First-principles data

K<sub>2</sub>BrF (No. 123); GGA-PBEsol; Hill shear modulus 10.50 GPa; E<sub>VRH</sub> 26.61 GPa; maximum phonon frequency at Γ (simulation cell) 196.4 cm⁻¹; isotropic Poisson ratio (VRH) 0.268; longitudinal sound speed in the polycrystalline material 3.605 km/s; S-wave velocity of the polycrystalline material 2.030 km/s
AlAs (aluminum arsenide); GGA-PBEsol; Hill shear modulus 39.58 GPa; E<sub>VRH</sub> 100.4 GPa; single-crystal elastic constant C11 108.1 GPa; single-crystal elastic constant C12 54.40 GPa; single-crystal elastic constant C44 51.33 GPa; vs measured: shear modulus = 44 GPa, Young's modulus = 116 GPa, C11 = 120.5 GPa (cubic, 298 K), C12 = 57.5 GPa (zincblende), C44 = 57.2 GPa (zinc blende, 300 K)
AlB2-type tantalum diboride (No. 191); PET-OMAD-S (machine-learned potential); Hill shear modulus 181.8 GPa; E<sub>VRH</sub> 444.9 GPa; single-crystal elastic constant C11 521.3 GPa; single-crystal elastic constant C12 123.1 GPa; single-crystal elastic constant C13 190.3 GPa; single-crystal elastic constant C33 372.4 GPa; vs measured: shear modulus = 228 GPa (powder), Young's modulus = 551 GPa
ordered Sc<sub>0.5</sub>Al<sub>0.5</sub>N (No. 166); LDA; Hill shear modulus 171.6 GPa; E<sub>VRH</sub> 417.9 GPa; single-crystal elastic constant C11 502.1 GPa; single-crystal elastic constant C12 134.1 GPa; single-crystal elastic constant C13 102.8 GPa